Computed values

[PET-OMAD-S (machine-learned potential)] zinc-blende MgO: modulus of rigidity (Hill average) = 49.57 GPa, Young's modulus E in the Hill approximation = 130.5 GPa, elastic constant C11 = 151.8 GPa, elastic constant C12 = 101.6 GPa, elastic constant C44 = 77.92 GPa, Poisson's ratio (Voigt–Reuss–Hill average) = 0.316; vs experiment: MgO (Fm-3m): shear modulus 131 GPa, Young's modulus 332 GPa (Kodak Irtran 5), Poisson's ratio 0.18 (295 K, Voigt-Reuss-Hill average of measured elastic constants)
[PET-OMat-S (machine-learned potential)] HfZr₄TiSn₂ in #12: modulus of rigidity (Hill average) = 29.02 GPa, Young's modulus E in the Hill approximation = 79.27 GPa, highest Gamma-point phonon wavenumber of the calculated cell = 198.8 1/cm, enthalpy of mixing ΔH_mix from the I4/mmm end members Zr₅TiSn₂ and Hf₅TiSn₂ = 1.531 meV per atom, Poisson's ratio (Voigt–Reuss–Hill average) = 0.366, longitudinal wave velocity of the polycrystalline aggregate = 4.152 km s⁻¹
[EAM (force field)] PtNiCu₂ in #139: modulus of rigidity (Hill average) = 59.07 GPa, Young's modulus E in the Hill approximation = 159.8 GPa, energy relative to the P4/mmm phase = -11.09 meV per atom, Poisson's ratio (Voigt–Reuss–Hill average) = 0.352, longitudinal wave velocity of the polycrystalline aggregate = 4.383 km s⁻¹, speed of sound (shear waves, polycrystal) = 2.092 km s⁻¹
[PBEsol] Hg₆S₃Se₂Te in #115: modulus of rigidity (Hill average) = 13.03 GPa, Young's modulus E in the Hill approximation = 36.14 GPa, elastic constant C11 = 79.74 GPa, elastic constant C12 = 33.65 GPa, elastic constant C13 = 47.75 GPa, elastic constant C33 = 63.01 GPa
[PBEsol] CsAlC2O6 in R-3: modulus of rigidity (Hill average) = 32.34 GPa, Young's modulus E in the Hill approximation = 82.82 GPa, elastic constant C11 = 163.2 GPa, elastic constant C12 = 27.64 GPa, elastic constant C13 = 37.33 GPa, elastic constant C33 = 71.65 GPa
[PET-OMAD-S (machine-learned potential)] MgZr₂Al in #123: modulus of rigidity (Hill average) = 35.36 GPa, Young's modulus E in the Hill approximation = 92.62 GPa, elastic constant C11 = 127.5 GPa, elastic constant C12 = 64.86 GPa, elastic constant C13 = 60.98 GPa, elastic constant C33 = 106.0 GPa
[PET-OMat-S (machine-learned potential)] SrPtZn₂ in #166: modulus of rigidity (Hill average) = 20.81 GPa, Young's modulus E in the Hill approximation = 55.75 GPa, elastic constant C11 = 130.2 GPa, elastic constant C12 = 69.16 GPa, elastic constant C13 = 23.52 GPa, elastic constant C33 = 72.36 GPa
[SevenNet-0 (machine-learned potential)] Sr2SnF8 in C2/m: modulus of rigidity (Hill average) = 19.02 GPa, Young's modulus E in the Hill approximation = 50.89 GPa, Poisson's ratio (Voigt–Reuss–Hill average) = 0.338, longitudinal wave velocity of the polycrystalline aggregate = 4.358 km s⁻¹, speed of sound (shear waves, polycrystal) = 2.158 km s⁻¹, θ_D from the mean sound velocity = 283.4 K
[MACE-MPA-0 (machine-learned potential)] Ge₂AlTaO₆ in #166: modulus of rigidity (Hill average) = 69.00 GPa, Young's modulus E in the Hill approximation = 177.4 GPa, Poisson's ratio (Voigt–Reuss–Hill average) = 0.286, longitudinal wave velocity of the polycrystalline aggregate = 6.159 km s⁻¹, speed of sound (shear waves, polycrystal) = 3.373 km s⁻¹, θ_D from the mean sound velocity = 485.1 K
[MACE-MPA-0 (machine-learned potential)] LaYPdZn in #38: modulus of rigidity (Hill average) = 18.67 GPa, Young's modulus E in the Hill approximation = 50.40 GPa, Poisson's ratio (Voigt–Reuss–Hill average) = 0.350, longitudinal wave velocity of the polycrystalline aggregate = 3.490 km s⁻¹, speed of sound (shear waves, polycrystal) = 1.676 km s⁻¹, θ_D from the mean sound velocity = 192.0 K
[r²SCAN] LuScV₂O₈ in #82: modulus of rigidity (Hill average) = 61.37 GPa, Young's modulus E in the Hill approximation = 164.3 GPa, elastic constant C11 = 294.1 GPa, elastic constant C12 = 139.2 GPa, elastic constant C13 = 110.3 GPa
[PET-OMat-S (machine-learned potential)] Cu₂C in #225: modulus of rigidity (Hill average) = 76.23 GPa, Young's modulus E in the Hill approximation = 200.4 GPa, elastic constant C11 = 340.7 GPa, elastic constant C12 = 99.29 GPa, elastic constant C44 = 55.55 GPa, Poisson's ratio (Voigt–Reuss–Hill average) = 0.314
[EAM (force field)] Pt₂PdCu₃ in #123 (remark: doubtful: it relaxed to a cell whose proportions differ from the given one's by over 8%): modulus of rigidity (Hill average) = 50.21 GPa, Young's modulus E in the Hill approximation = 137.2 GPa, elastic constant C11 = 257.4 GPa, elastic constant C12 = 113.0 GPa, elastic constant C13 = 154.3 GPa, elastic constant C33 = 191.6 GPa
[PET-OMat-S (machine-learned potential)] BiSbIn2S6 in Pm: modulus of rigidity (Hill average) = 17.85 GPa, Young's modulus E in the Hill approximation = 45.09 GPa, highest Gamma-point phonon wavenumber of the calculated cell = 284.1 1/cm, Poisson's ratio (Voigt–Reuss–Hill average) = 0.263, longitudinal wave velocity of the polycrystalline aggregate = 3.399 km s⁻¹, speed of sound (shear waves, polycrystal) = 1.927 km s⁻¹
[PET-OMat-S (machine-learned potential)] NiAu₂Zn in #99: modulus of rigidity (Hill average) = 23.43 GPa, Young's modulus E in the Hill approximation = 66.43 GPa, elastic constant C11 = 153.5 GPa, elastic constant C12 = 121.0 GPa, elastic constant C13 = 130.9 GPa, elastic constant C33 = 139.0 GPa
[r²SCAN] Al₃GaO₆ in #8: modulus of rigidity (Hill average) = 104.4 GPa, Young's modulus E in the Hill approximation = 266.8 GPa, highest Gamma-point phonon wavenumber of the calculated cell = 827.4 1/cm, enthalpy of mixing ΔH_mix from the C2/m end members Ga₂O₃ and Al₂O₃ = 11.55 meV per atom, Poisson's ratio (Voigt–Reuss–Hill average) = 0.278, longitudinal wave velocity of the polycrystalline aggregate = 8.970 km s⁻¹
[MACE-MPA-0 (machine-learned potential)] CsKCdO₂ in #12: modulus of rigidity (Hill average) = 13.52 GPa, Young's modulus E in the Hill approximation = 33.70 GPa, Poisson's ratio (Voigt–Reuss–Hill average) = 0.247, longitudinal wave velocity of the polycrystalline aggregate = 2.968 km s⁻¹, speed of sound (shear waves, polycrystal) = 1.721 km s⁻¹, θ_D from the mean sound velocity = 199.9 K
[BEEF-vdW] MgAs₄ in #14: modulus of rigidity (Hill average) = 26.27 GPa, Young's modulus E in the Hill approximation = 65.56 GPa, highest Gamma-point phonon wavenumber of the calculated cell = 269.7 1/cm, Poisson's ratio (Voigt–Reuss–Hill average) = 0.248, longitudinal wave velocity of the polycrystalline aggregate = 4.215 km s⁻¹, speed of sound (shear waves, polycrystal) = 2.441 km s⁻¹
[PET-OMat-S (machine-learned potential)] GaAl₂B₂Sb₅ in #160: modulus of rigidity (Hill average) = 33.41 GPa, Young's modulus E in the Hill approximation = 84.12 GPa, elastic constant C11 = 100.9 GPa, elastic constant C12 = 31.95 GPa, elastic constant C13 = 33.21 GPa, elastic constant C33 = 128.1 GPa
[SevenNet-l3i5 (machine-learned potential)] CdHfN₂ in #166: modulus of rigidity (Hill average) = 44.81 GPa, Young's modulus E in the Hill approximation = 124.1 GPa, elastic constant C11 = 336.4 GPa, elastic constant C12 = 134.7 GPa, elastic constant C13 = 108.8 GPa, elastic constant C33 = 257.6 GPa
[PET-OMAD-S (machine-learned potential)] MgSc₂In in #63: modulus of rigidity (Hill average) = 30.91 GPa, Young's modulus E in the Hill approximation = 78.94 GPa, Poisson's ratio (Voigt–Reuss–Hill average) = 0.277, longitudinal wave velocity of the polycrystalline aggregate = 4.794 km s⁻¹, speed of sound (shear waves, polycrystal) = 2.662 km s⁻¹, θ_D from the mean sound velocity = 316.0 K
[rVV10] HfZrSe₂Te₂ in #187: modulus of rigidity (Hill average) = 11.91 GPa, Young's modulus E in the Hill approximation = 32.04 GPa, elastic constant C11 = 82.23 GPa, elastic constant C12 = 34.65 GPa, elastic constant C13 = 15.05 GPa, elastic constant C33 = 41.53 GPa
[PET-OMat-S+D3(BJ) (machine-learned potential)] SnZnSe₂ in #160: modulus of rigidity (Hill average) = 15.17 GPa, Young's modulus E in the Hill approximation = 38.46 GPa, elastic constant C11 = 66.60 GPa, elastic constant C12 = 24.48 GPa, elastic constant C13 = 10.22 GPa, elastic constant C33 = 38.81 GPa
[PET-OMAD-S (machine-learned potential)] AuPd in #187: modulus of rigidity (Hill average) = 44.21 GPa, Young's modulus E in the Hill approximation = 123.0 GPa, elastic constant C11 = 242.7 GPa, elastic constant C12 = 168.8 GPa, elastic constant C13 = 146.4 GPa, elastic constant C33 = 286.6 GPa
[MACE-MPA-0 (machine-learned potential)] TiCr5Ga2 in P-4m2: modulus of rigidity (Hill average) = 105.2 GPa, Young's modulus E in the Hill approximation = 262.9 GPa, elastic constant C11 = 351.7 GPa, elastic constant C12 = 66.84 GPa, elastic constant C13 = 109.3 GPa, elastic constant C33 = 304.4 GPa
[MACE-MPA-0 (machine-learned potential)] W₂CSi in #31: modulus of rigidity (Hill average) = 75.92 GPa, Young's modulus E in the Hill approximation = 205.7 GPa, Poisson's ratio (Voigt–Reuss–Hill average) = 0.354, longitudinal wave velocity of the polycrystalline aggregate = 5.046 km s⁻¹, speed of sound (shear waves, polycrystal) = 2.396 km s⁻¹, θ_D from the mean sound velocity = 343.1 K
[PET-MAD-S 1.6 (machine-learned potential)] Rb₂CdHgSb₂ in #187: modulus of rigidity (Hill average) = 16.16 GPa, Young's modulus E in the Hill approximation = 39.45 GPa, elastic constant C11 = 69.18 GPa, elastic constant C12 = 21.33 GPa, elastic constant C13 = 9.57 GPa, elastic constant C33 = 24.40 GPa
[MACE-MPA-0+D3(BJ) (machine-learned potential)] BaZnAsH in P3m1: modulus of rigidity (Hill average) = 35.18 GPa, Young's modulus E in the Hill approximation = 86.05 GPa, elastic constant C11 = 113.7 GPa, elastic constant C12 = 38.57 GPa, elastic constant C13 = 27.66 GPa, elastic constant C33 = 68.32 GPa
[PET-MAD-S 1.6 (machine-learned potential)] Ca₂PtSe in #123: modulus of rigidity (Hill average) = 26.18 GPa, Young's modulus E in the Hill approximation = 66.69 GPa, elastic constant C11 = 87.76 GPa, elastic constant C12 = 47.64 GPa, elastic constant C13 = 17.07 GPa, elastic constant C33 = 103.8 GPa
[PET-MAD-S 1.6 (machine-learned potential)] BaInBi in #156: modulus of rigidity (Hill average) = 13.54 GPa, Young's modulus E in the Hill approximation = 35.61 GPa, elastic constant C11 = 58.08 GPa, elastic constant C12 = 21.50 GPa, elastic constant C13 = 26.74 GPa, elastic constant C33 = 32.98 GPa
[PET-OMAD-S (machine-learned potential)] Cd₂HgS₂Te in #44: modulus of rigidity (Hill average) = 13.17 GPa, Young's modulus E in the Hill approximation = 36.44 GPa, Poisson's ratio (Voigt–Reuss–Hill average) = 0.383, longitudinal wave velocity of the polycrystalline aggregate = 3.367 km s⁻¹, speed of sound (shear waves, polycrystal) = 1.465 km s⁻¹, θ_D from the mean sound velocity = 162.5 K
[PET-OMAD-S (machine-learned potential)] Ca2CuSi in Fm-3m: modulus of rigidity (Hill average) = 22.09 GPa, Young's modulus E in the Hill approximation = 57.60 GPa, elastic constant C11 = 58.94 GPa, elastic constant C12 = 44.00 GPa, elastic constant C44 = 43.85 GPa, Poisson's ratio (Voigt–Reuss–Hill average) = 0.304